Calculations on ZnAg2GeTe4 (space group I-4) with PET-OMAD-S (machine-learned potential) yield an elastic constant C44 of 22.53 GPa, a Poisson's ratio (Hill average) of 0.343, a longitudinal speed of sound in a polycrystal of 3.373 km/s, a transverse speed of sound in a polycrystal of 1.650 km/s and an elastic Debye temperature of 178.0 K. Calculations on InBiO2 (space group P63/mmc) (-3.6% biaxial strain in the (11-20) plane) with r2SCAN yield a strain normal to the (11-20) plane of 3.653 %. With vdW-DF, we obtain for LuScTi4Co6 (space group I4/mmm) a net moment of 0.26 μB/atom. With r2SCAN, we obtain for SnGe4SSe4 (space group R3m) (-1% uniaxial strain along [0001]) a lowest optical phonon at the zone centre (negative if imaginary) of 36.26 cm⁻¹. Calculations on intermetallic TaTiRu6 (space group P4/mmm) with PBEsol yield a lowest optical phonon at the zone centre (negative if imaginary) of 110.0 cm⁻¹, a resistivity from phonons at 300 K (in the basal plane) of 20.93 μΩ cm, a resistivity from phonons at 300 K (along c) of 23.71 μΩ cm, an electron-phonon coupling constant λ of 1.086 and an electrons' mean free path at 300 K of 2.943 nm. With PET-OMat-S (machine-learned potential), we obtain for Sc4FeRu3In4 (space group Imm2) a shear modulus (Hill average) of 49.30 GPa, a Young's modulus (Hill average) of 127.2 GPa, a highest zone-centre vibration of the computed cell of 267.4 cm⁻¹, an energy of mixing from ScRuIn and ScFeIn in the I4mm structure of 8.996 meV/atom, a Poisson's ratio (Hill average) of 0.290 and a longitudinal speed of sound in a polycrystal of 4.697 km/s. With r2SCAN, we obtain for SnPb5S2Te4 (space group Pm) (biaxially strained by -3.6% in the (100) plane, cell otherwise fixed) an energy relative to the unstrained cell of 23.68 meV/atom and a mean in-plane stress, positive in tension of -3.821 GPa. With optB86b-vdW, we obtain for intermetallic Nb3V3AlSn (space group R3) a calculated band gap of 0.00 eV. With HSE06, we obtain for LiHg2TlSe3S (space group Cm) (remark: doubtful: it includes the strain energy of another functional's geometry) an energy of mixing from LiHg2TlS4 and LiHg2TlSe4 in the I-42m structure of 1.959 meV/atom. With r2SCAN, we obtain for intermetallic ScZnGa5 (space group P4/mmm) a resistivity from phonons at 300 K (in the basal plane) of 21.70 μΩ cm, a resistivity from phonons at 300 K (along c) of 24.58 μΩ cm, an electron-phonon coupling constant λ of 0.779 and an electrons' mean free path at 300 K of 5.737 nm. With r2SCAN, we obtain for Zn3HgMgS3Te2 (space group Cm) a hole mass (harmonic mean over directions) of 0.419 m_e. With PBEsol, we obtain for Sr2PbO4-type SnCd2O4 (remark: without LO-TO splitting) a top optical phonon of 587 cm-1. Calculations on ZrHfS2Se2 (space group Cm) (uniaxial [010] strain of +3%) with rVV10 yield an energy relative to the unstrained cell of 7.298 meV/atom and a uniaxial stress, positive in tension of 3.135 GPa. With PBEsol, we obtain for Ga4NP2Sb (space group P3m1) (uniaxial [1-100] strain of -2%) a density of states within about 0.2 eV of the Fermi level of 0.152 states/eV per atom, an energy relative to the unstrained cell of 1.932 meV/atom and a uniaxial stress, positive in tension of -1.758 GPa. Calculations on Ga2InAlS4Se2 (space group P1) with SevenNet-0+D3(BJ) (machine-learned potential) yield a volume of 23.0 Å³/atom. Calculations on Sn4SiGe3Se12 (space group P1) with LDA (remark: doubtful: it includes the strain energy of another functional's geometry) yield an energy of formation of -0.31 eV/atom. With PBEsol, we obtain for MgLa2YN (magnesium lanthanum yttrium nitride) (space group P4/mmm) a volume of 24.1 Å³/atom. Calculations on Pb2SiGe3 (space group P3m1) with HSE06 (remark: without LO-TO splitting) yield a top optical phonon of 330 cm-1. With r²SCANh, we obtain for intermetallic MgZrIrIn (space group F-43m) (ε_biax = +3% in the (001) plane) a volume of 18.2 Å³/atom. Calculations on FeSi (space group Pm-3m) with r2SCAN yield a density of states within about 0.2 eV of the Fermi level of 0.298 states/eV per atom, a shear modulus (Hill average) of 131.2 GPa, a Young's modulus (Hill average) of 338.9 GPa, an elastic constant C11 of 495.6 GPa, an elastic constant C12 of 158.3 GPa and an elastic constant C44 of 110.8 GPa. When FeSi (P213) is measured, the shear modulus is 116.5 GPa (ultrasonic interferometry with synchrotron X-rays) and the Young's modulus is 310 GPa. With SevenNet-0 (machine-learned potential), we obtain for intermetallic Ru2NiAl3 (space group P-3m1) (ε_biax = +4.5% in the (0001) plane) (remark: without LO-TO splitting) a top optical phonon of 300 cm-1. Calculations on HfZr3V4Ge4 (hafnium zirconium vanadium germanide) (space group I4mm) with r2SCAN yield a density of states within about 0.4 eV of the Fermi level of 0.454 states/eV per atom. With HSEsol, we obtain for RuAuBi2O6 (ruthenium gold bismuth oxide) (space group R3) a largest spin moment on one atom of 1.656 μB. Calculations on CaCdAl8O14 (space group C2) (+0.75% uniaxial strain along [010]) with HSE06 yield a calculated band gap of 5.16 eV. With DD-RSH-CAM, we obtain for Ba5Sb2OS (space group P4/mmm) a calculated smallest direct gap of 1.355 eV. With PBEsol, we obtain for MgPb3Sn2Te6 (magnesium lead tin telluride) (space group C2/m) an energy of formation of -0.41 eV/atom. Calculations on matlockite-type BaFCl (space group P4/nmm) (+3.6% [001]/[110] shear strain) with HSE12s yield a lowest optical phonon at the zone centre (negative if imaginary) of 81.60 cm⁻¹. With GFN1-xTB (tight binding), we obtain for Ti3HfC2N2 (space group P4/mmm) a lowest optical phonon at the zone centre (negative if imaginary) of 153.5 cm⁻¹. With HSE06, we obtain for intermetallic WAl5 (space group R32) (uniaxial [1-100] strain of +1.2%) a lowest optical phonon at the zone centre (negative if imaginary) of 154.2 cm⁻¹. With PBEsol, we obtain for MgSc2N (magnesium scandium nitride) (space group P6_3/mmc) a volume of 17.4 Å³/atom. Calculations on Tl2MgCaBr5Cl (space group P1) with r2SCAN yield an energy of formation of -1.74 eV/atom. Calculations on intermetallic VPd (space group P4/mmm) with r2SCAN yield an energy of formation of -0.19 eV/atom.